[HSE06 hybrid DFT] Ga8P3NAs4 (space group No. 160), +1.5% equibiaxial strain in (0001), other strain components zero: calculated bandgap energy = 0.00 eV
[DFT (PBE)] Mg2SSe (space group P3m1), +2% uniaxial strain along [0001], other dimensions held: calculated bandgap energy = 2.74 eV
[HSE06 hybrid DFT] AlCl3 (space group No. 12), (001)-plane biaxial strain: +1%: calculated bandgap energy = 6.58 eV
[LDA (VWN)] famatinite-type Ga3AlAs4: calculated bandgap energy = 0.61 eV [measured: Ga0.75Al0.25As (alloy, F-43m): band gap 1.81 eV (film, 300 K, direct, reflectivity)]
[DFT (PBE)] In2GaP2Sb (space group No. 156), [0001]–[11-20] shear strain: +1.5%: calculated bandgap energy = 0.00 eV
[DFT (PBEsol)] Pb2ZrHfO6 (space group No. 99), cell parameters taken from Pb2ZrTiO6: calculated bandgap energy = 2.15 eV
[rVV10] TaNb3CN3 (space group No. 25): calculated bandgap energy = 0.00 eV
[PBE0] Janus SnSSe (space group P3m1): calculated bandgap energy = 2.08 eV [measured: SnSSe (alloy, P-3m1): band gap 1.59 eV (nanostructure, diffuse reflectance)]